Calculated properties

| Crystal | Symmetry | System | Theory | Remark | Result | lab value |
|---|---|---|---|---|---|---|
| alpha-HgS | - | - | PET-MAD-S 1.6+D3(BJ) (machine-learned potential) | without LO-TO splitting | top optical phonon 337 cm⁻¹ | highest zone-centre phonon 342 cm⁻¹ (Raman and infrared spectroscopy) |
| greenockite (CdS) | - | ε_[11-20] = -2%, uniaxial | HSE | - | computed smallest direct gap 1.934 eV | unstrained CdS (P63mc): band gap 2.4 eV (bulk) |
| chalcopyrite CdGeP2 | - | ε_[001] = -1.5%, uniaxial | DD-RSH-CAM | - | computed smallest direct gap 1.651 eV | unstrained CdGeP2 (chalcopyrite, I-42d): band gap 1.72 eV |
| Li2CdPbO4 | I-42m | - | SevenNet-0 (machine-learned potential) | doubtful: it relaxed to a cell whose proportions differ from the given one's by over 8% | bulk modulus 59 GPa | - |
| RhPt | P4/nmm | - | GGA-PBEsol | - | volume 14.3 Å³ per atom | - |
| TiW2NbC2 | Pm | lattice parameters set to TiTa2NbC2 values | HSE | - | density of states within about 0.2 eV of the Fermi level 0.299 states/eV per atom | - |
| NaInSnO4 | I-4 | lattice parameters set to NaInGeO4 values | GGA-PBEsol | - | static permittivity 6.7 | - |
| MoSiGe | P3212 | - | HISS | - | volume 13.8 Å³ per atom | - |
| Zr2N2Te | P63/mmc | -1% biaxial strain in the (0001) plane | r²SCAN | - | volume 16.5 Å³ per atom | - |
| ZrTi2InC | P4/mmm | - | HSE | - | density of states within about 0.2 eV of the Fermi level 0.589 states/eV per atom; shear modulus (Hill average) 93.55 GPa; Young's modulus (Hill average) 234.0 GPa; elastic constant C11 301.7 GPa; elastic constant C12 94.28 GPa; elastic constant C13 76.69 GPa | - |
| Pd2Fe7 | P-31m | lattice parameters set to Co2Fe7 values | GGA-PBEsol | - | net moment 0.08 μB per atom | - |
| MnCoNiIn | F-43m | - | SCAN | - | density of states within about 0.2 eV of the Fermi level 0.349 states/eV per atom; mean Fermi velocity 6.427 10⁵ m/s; spin polarisation near the Fermi level 12.08 %; largest spin moment on one atom 3.692 μB | - |
| CaLa2Zn | P4/mmm | -0.8% biaxial strain parallel to (100) | PET-OMat-S (machine-learned potential) | - | volume 33.4 Å³ per atom | - |
| Ta2Nb2AsN3 | Pmm2 | +0.8% biaxial strain parallel to (001) | HSE | - | volume 12.4 Å³ per atom | - |
| Ag2NaInBr4 | P2/m | lattice parameters set to K2NaInBr4 values | SevenNet-l3i5 (machine-learned potential) | - | lowest optical phonon at the zone centre (negative if imaginary) -63.89 cm⁻¹ | - |
| Ga4InAl2N7 | R3m | - | r²SCAN | without LO-TO splitting | top optical phonon 761 cm⁻¹ | - |